Simulation summary

Task: estimate the r2SCAN meta-GGA result for tetragonal CrNi6As [P4/mmm].
Answer: average volume per atom 11.2 Å³ per atom

Q: What does r2SCAN meta-GGA give for orthorhombic In2SnTe [Pmn2_1]?
A: The average volume per atom is 36.7 Å³ per atom.

Q: What does r2SCAN meta-GGA give for NbMoTi2O8 [C222] (-3% biaxial strain in the (001) plane)?
A: The average volume per atom is 12.0 Å³ per atom.

Q: What does r2SCAN meta-GGA give for Sc4O [Cmce]?
A: The average volume per atom is 19.5 Å³ per atom.

Q: What does r²SCAN+D3(BJ) give for monoclinic niobium ditelluride [C2/m]?
A: The average volume per atom is 26.3 Å³ per atom.
As measured, NbTe2 (C2/m) has a volume of 26.20 Å³/atom (diffraction).

Task: estimate the rev-vdW-DF2 result for trigonal SnSi4C [P3m1].
Answer: average volume per atom 18.2 Å³ per atom

Task: estimate the GGA-PBEsol result for monoclinic Ca2V3O8 [C2/m] (remark: doubtful).
Answer: average volume per atom 11.5 Å³ per atom

Q: What does DFT-LDA give for tetragonal IrCoNi2Al4 [I4mm]?
A: The average volume per atom is 11.9 Å³ per atom.